First-principles data

Calculations on FeSbS [P21/c] with DD-r2SCANH yield a calculated smallest direct gap of 1.167 eV.

With DFT-LDA, we obtain for α-B [R-3m] (ε_biax = -2.4% in the (0001) plane) a calculated smallest direct gap of 1.240 eV. Measurements on B (amorphous) find a smallest direct gap of 2.08 eV (298 K, onset of direct absorption, tentative assignment, 0.37 um film, optical absorption).

Calculations on MgSiN2 [P3m1] with HSE06 hybrid DFT yield a calculated smallest direct gap of 2.968 eV. Experimentally, MgSiN2 (Pna21) has a smallest direct gap of 6.35 eV (film, optical transmittance).

Calculations on BaSrMgP2 [Cmc21] with mBEEF yield a calculated smallest direct gap of 1.820 eV.

Calculations on Ga2Se2S [Cm] with HSE06+D3(BJ) yield a calculated smallest direct gap of 1.975 eV.

Calculations on ZnSc2ZrN4 [I-4] with PBEsol0 yield a calculated smallest direct gap of 4.612 eV.

With DD-RSH-CAM, we obtain for BSiPN4 [R3] a calculated smallest direct gap of 7.511 eV.

Calculations on Sb2S2Se [R-3m] (at 1.5 GPa) with HSE12 yield a calculated smallest direct gap of 0.839 eV. As measured, Sb2S2Se (alloy, Pnma) has a band gap of 1.42 eV (film, optical transmission).

With HSE06 hybrid DFT, we obtain for alpha-CaF2 (starting from the Immm structure) a calculated smallest direct gap of 9.609 eV. When it is measured, the smallest direct gap is 12.1 eV (far-UV reflectance).

With PBEsol+SOC, we obtain for half-Heusler TiPtGe (at a pressure of 10 GPa) a calculated smallest direct gap of 1.646 eV.

Calculations on ordered Ga0.25Al0.75N [R3m] (at a pressure of 4 GPa) with GW (G0W0@HSE06) yield a calculated smallest direct gap of 5.236 eV. Experimentally, Ga0.25Al0.75N (alloy, wurtzite, P63mc) has a band gap of 5.25 eV (film, 300 K, deep-UV photoluminescence).

With DFT (PBEsol), we obtain for NaBaHgAs [F-43m] a calculated smallest direct gap of 0.886 eV.

Calculations on Ag2ZnSiS3Se [Cm] with PBEsol+SOC yield a calculated smallest direct gap of 0.915 eV.

Calculations on Ga2Al2PAs3 [R3m] with DFT-LDA yield a calculated smallest direct gap of 1.102 eV.

With PBEsol0, we obtain for SrLa2SnO6 [R-3] a calculated smallest direct gap of 6.442 eV.

Calculations on ordered Ga0.5Al0.5N [R-3m] (at a pressure of 12 GPa) with rSCAN yield a calculated smallest direct gap of 3.915 eV.

Calculations on BeCd4Se3Te2 [Imm2] with DD-RSH-CAM yield a calculated smallest direct gap of 1.704 eV.

With r2SCAN meta-GGA, we obtain for MgCdS2 [P4/mmm] a calculated smallest direct gap of 2.031 eV.

Calculations on Ca3SeC3 [Cmmm] with DSH yield a calculated smallest direct gap of 1.554 eV.

With HSE06 hybrid DFT, we obtain for MgO [Fm-3m] (+4.5% shear strain between [001] and [110]) a calculated smallest direct gap of 6.322 eV. In the lab, unstrained MgO (rocksalt, Fm-3m) shows a band gap of 7.67 eV (direct).

With HSE06 hybrid DFT, we obtain for Pb4Zn2S3Se3 [P3m1] a calculated smallest direct gap of 1.958 eV.

With HSE06 hybrid DFT, we obtain for CaTe2 [I4/mcm] a calculated smallest direct gap of 1.908 eV.

Calculations on Cd2MgSTe2 [I-4m2] with HSE06 hybrid DFT yield a calculated smallest direct gap of 1.994 eV.

With HSE06 hybrid DFT, we obtain for Al4NAs2P [P3m1] a calculated smallest direct gap of 0.499 eV, a hole mass (harmonic mean over directions) of 0.344 m_e, a shear modulus (Hill average) of 33.40 GPa, a Young's modulus (Hill average) of 89.44 GPa, an elastic constant C11 of 125.9 GPa and an elastic constant C12 of 86.01 GPa.

With B3LYP, we obtain for AlTe [R3m] a calculated smallest direct gap of 2.929 eV.

With HSE06 hybrid DFT, we obtain for Pb3Hg3S4Se2 [P3m1] a calculated smallest direct gap of 0.816 eV and a hole mass (harmonic mean over directions) of 0.268 m_e.

With HSE06 hybrid DFT, we obtain for ordered GaP0.8Sb0.2 [R3m] a calculated smallest direct gap of 0.639 eV and a hole mass (harmonic mean over directions) of 0.214 m_e.

With r2SCAN meta-GGA, we obtain for CdZn3Se3Te [R3m] a calculated smallest direct gap of 1.023 eV.

With HSE06 hybrid DFT, we obtain for CdGaSbTe [R3m] (using the HgGaSbTe cell parameters) a calculated smallest direct gap of 0.588 eV.

Calculations on YSc2Al3N6 [P3m1] with r2SCAN meta-GGA yield a calculated smallest direct gap of 1.531 eV.

Calculations on PbCdSn2Se4 [C2/m] (+3% biaxial strain in the (010) plane, other dimensions held) with DSH+SOC yield a calculated smallest direct gap of 0.935 eV.

With HSE12, we obtain for LiCuSc2S4 [I-42m] a calculated smallest direct gap of 3.288 eV, a shear modulus (Hill average) of 14.88 GPa, a Young's modulus (Hill average) of 40.81 GPa, an elastic constant C11 of 69.82 GPa, an elastic constant C12 of 52.44 GPa and an elastic constant C13 of 45.14 GPa.